Calculated properties

PrMnGe (P4/nmm) was studied in TM, where its total magnetic moment per atom equals 1.5 μB/atom.

Within r2SCAN meta-GGA, the (10-10) Nb2Mn3Al surface (P63/mmc) (d_slab = 4.2 Å) is found to have a total magnetic moment per atom of 1.3 μB/atom.

CoNi2Al2 (R-3m) was studied in HSE06 hybrid DFT, where its total magnetic moment per atom equals 0.3 μB/atom.

SrLaNiO4 (I4mm) was studied in r2SCAN meta-GGA, where its total magnetic moment per atom equals 0.1 μB/atom.

CoCu8 (I4/mmm) was studied in r2SCAN meta-GGA, where its total magnetic moment per atom equals 0.2 μB/atom.

LaSmN2 (P4/mmm) was studied in r2SCAN meta-GGA, where its total magnetic moment per atom equals 1.3 μB/atom.

the (0 0 1) inverse trirutile Cr2TeO6 surface (d_slab = 9.1 Å) was studied in DFT (PBEsol), where its total magnetic moment per atom equals 0.4 μB/atom.

Within HSEsol, WFe2Ni (I-4m2) is found to have a total magnetic moment per atom of 1.0 μB/atom.

Co2PdCu3Sn2 (Fmmm) was studied in DFT (PBEsol) (remark: doubtful), where its total magnetic moment per atom equals 0.1 μB/atom.

Within DFT (PBEsol), the (0001) surface of Ti3Pd4In2 (P-3m1) (8.5 Å film) (remark: doubtful) is found to have a total magnetic moment per atom of 0.0 μB/atom.

Within HSE12s, the (1 0 0) FePd2Ni5 surface (I4/mmm) (d_slab = 9.1 Å) is found to have a total magnetic moment per atom of 1.1 μB/atom.

Within DFT (PBEsol), the (11-20) MnPtGe surface (P-6m2) (d_slab = 8.5 Å) is found to have a total magnetic moment per atom of 1.2 μB/atom.

Within DFT (PBEsol), the (110) surface of MnAlSi (I4mm) (4.2 Å film) is found to have a total magnetic moment per atom of 0.7 μB/atom.

Within r2SCAN+rVV10, a two-dimensional structure of MnCoSe2 (P-4m2) (thickness of 4 layers) (remark: doubtful: the run may have ended in a false, metastable or unconverged electronic or spin state) is found to have a total magnetic moment per atom of 1.4 μB/atom.

A (110) film of Cs2NaTiCl6 (about 11 Å thick, with Br for the outermost Cl) was studied in HSE06 hybrid DFT, where its total magnetic moment per atom equals 0.1 μB/atom.

Within DFT (PBEsol), the (010) surface of Fe4Pd3Ni (C2/m) (4.1 Å film) is found to have a total magnetic moment per atom of 1.7 μB/atom.

Within r2SCAN meta-GGA, Ce2Pd2In (P4/mbm) (remark: doubtful) is found to have a total magnetic moment per atom of 0.3 μB/atom.

Within DFT-LDA, the (10-10) surface of CoNi2Zn (R-3m) (5.8 Å film) is found to have a total magnetic moment per atom of 0.6 μB/atom.

the (0 0 1) CrAl2 surface (I41/amd) (d_slab = 11.5 Å) was studied in HISS, where its total magnetic moment per atom equals 1.2 μB/atom.

the (1 1 0) Ti5Mn4Cu surface (P4/mmm) (d_slab = 8.4 Å) was studied in WC (remark: doubtful), where its total magnetic moment per atom equals 0.5 μB/atom.

Within mBEEF, GdMn2Si2 (I4/mmm) is found to have a total magnetic moment per atom of 2.3 μB/atom. When it is measured, the saturation moment per atom is 0.9 μB (tetragonal ThCr2Si2-type, 5 K, vibrating sample magnetometry).

CeCu2In (Fm-3m) was studied in DFT (PBEsol), where its total magnetic moment per atom equals 0.1 μB/atom.

Within HISS, U2N2Te (I4/mmm) is found to have a total magnetic moment per atom of 0.8 μB/atom.

double perovskite La2NiTiO6 was studied in WC, where its total magnetic moment per atom equals 0.2 μB/atom.